Simulation summary

- monoclinic BiSBr in No. 11, sheet, 3L: HSE06+D3 cleavage energy 0.18 J m⁻²
- Ti4Rh4As3P in P-43m: TPSS ΔE_f -0.84 eV/atom
- monoclinic GaLaSe2 in No. 6, neutral La self-interstitial, 24-atom supercell: PBEsol maximum atomic displacement in the host lattice 0.854 Å
- orthorhombic GaIn5P6 in No. 21, neutral P self-interstitial, 24-atom supercell, elemental reference states: PBEsol formation energy E_f 2.97 eV
- trigonal Al3Cu7Ru2 in No. 156, Zn atom occupying a Cu lattice site (next to 4 Al and 10 Cu), x_Zn = 14.3%: HSE06 DOS within ~0.4 eV of E_F 0.353 states/eV per atom
- YPdZnGe2 in I-4m2, Li substituting for Pd, 1 in 5: r²SCAN lattice parameter a 4.092 Å, cell length c 10.74 Å, average of the 4 shortest interatomic distances from the doping site 2.493 Å, volume change per atom 0.040 %
- tetragonal Al4Ni3Ru in No. 123, Fe atom occupying a Ni lattice site (next to 8 Al and 6 Ni), 1 out of 12: r²SCAN substitution energy 0.75 eV
- SnPbSe2, neutral Se on the Pb site in a sheet, 36-atom supercell: HSE06 computed largest spacing between adjacent energy levels near the Fermi level 1.219 eV, computed electronic gap between occupied and empty levels 1.219 eV
- hexagonal LaBr3(0001) surface, 15.6 Å thick layer: r²SCAN γ_surf 0.33 J m⁻²
- orthorhombic SnGaAg2Sr in No. 44: PET-OMAD-S (machine-learned potential) compression modulus 57 GPa
- monoclinic In2NbTa2S6 in No. 5, Te atom occupying a S lattice site, 1 out of 18: r²SCAN DOS within ~0.4 eV of E_F 0.263 states/eV per atom
- Ag2Au8Sc, (100) film, thickness ≈ 14 Å, indices referred to the ordered cell, Cu substituted for the outermost Ag: PBEsol work function φ 4.72 eV
- monoclinic NbBiO4(010) surface in No. 15, 16.8 Å thick layer: HSE06 computed smallest direct gap 3.892 eV; vs lab value: NbBiO4 (P-1): optical gap 3.36 eV (at an unstated temperature, by diffuse reflectance, on a polycrystal)
- AgAl4 in I4/mmm, (101) surface, 5.7 Å film: EAM (force field) γ_surf 1.07 J m⁻²
- hexagonal SrHOI in No. 186, neutral H vacancy, 32-atom supercell, elemental reference states: SevenNet-l3i5+D3(BJ) (machine-learned potential) formation energy E_f 2.08 eV
- half-Heusler PtTiGe in No. 216, Be atom occupying a Pt lattice site, 1 out of 8: r²SCAN substitution energy 3.88 eV
- zeta′-SnAu5, Fe atom occupying an Au lattice site (next to 9 Au and 3 Sn), 1 out of 20: HSE06 substitution energy 0.18 eV
- tetragonal InIr2Sc in No. 123, neutral In vacancy, 32-atom supercell: r2SCAN+SOC DOS within ~0.4 eV of E_F 0.418 states/eV per atom
- Cr2MoCo5 in Cmmm: optB88-vdW (remark: doubtful: it includes the strain energy of another functional's geometry) ΔE_f 0.06 eV/atom
- α-Sr2VO4 in I4/mmm, Ru substituting for V, 1 in 5: r²SCAN (remark: doubtful) lattice parameter a 3.799 Å, cell length c 12.74 Å, average of the 6 shortest interatomic distances from the doping site 2.011 Å, volume change per atom 0.567 %
- ZrSn2S4Se2 in C2/m, sheet, 1 layer: HSE06+D3 EA 5.38 eV
- InSnBi in P3m1, (11-20) surface, 5.1 Å film: HSE12s (remark: doubtful) work function φ 3.77 eV
- monoclinic Ge10Si5C in No. 6, neutral Ge vacancy (site 6 of 10), 64-atom supercell: OFR2 DOS within ~0.4 eV of E_F 0.131 states/eV per atom
- tetragonal ZnNdAsO(100) surface in No. 129, 4.0 Å thick layer: EV93 total magnetic moment per atom 0.77 μ_B/atom